First-principles data

formula & space group & experimental value & functional & result \\
\hline
BaY₂NiO₅ & Immm & band gap 2.3 eV (photoemission and inverse photoemission) & r2SCANh & computed lowest direct bandgap 3.34 eV; density ρ 6.17 g/cm^3; decomposition energy (negative if stable) 8 meV/atom \\
tetragonal Cd$_4$Te$_5$Zn & #82 & Cd0.8Zn0.2Te (alloy, F-43m): optical gap 1.57 eV (300 K, transmission cut-on energy, optical transmission); Cd4Te5Zn (alloy, F-43m): band gap 1.57 eV (300 K, optical transmission cut-on) & HSE06 hybrid DFT & computed lowest direct bandgap 1.63 eV; computed band gap in the presence of spin-orbit coupling 1.33 eV \\
monoclinic AgCd$_2$GaSe$_4$ & #8 & AgCd2GaSe4 (Pmn21): band gap 1.7 eV (293 K, optical absorption edge) & HSE06 hybrid DFT & computed lowest direct bandgap 0.67 eV \\
cubic IrPS & #198 & - & HSE06 hybrid DFT & computed lowest direct bandgap 3.19 eV; computed band gap in the presence of spin-orbit coupling 2.62 eV \\
tetragonal O$_4$TiZn$_2$ & - & O4TiZn2 (cubic inverse spinel, Fd-3m): optical gap 3.44 eV (direct Tauc plot, phase assigned within multiphase powder, diffuse reflectance Tauc plot) & HSE06 hybrid DFT & computed lowest direct bandgap 4.18 eV \\
Ga2SeS5 & P1 & - & HSE06 hybrid DFT & computed lowest direct bandgap 2.19 eV \\
triclinic N$_2$WY & #2 & - & HSE06 hybrid DFT & computed lowest direct bandgap 0.76 eV; computed band gap in the presence of spin-orbit coupling 0.29 eV \\
rhombohedral CaO$_3$Sn & #148 & CaO3Sn (perovskite type, Pnma): density 5.572 g/cm³ (X-ray cell volume) & HSE06 hybrid DFT & computed lowest direct bandgap 5.13 eV; density ρ 5.14 g/cm^3; decomposition energy (negative if stable) -10 meV/atom \\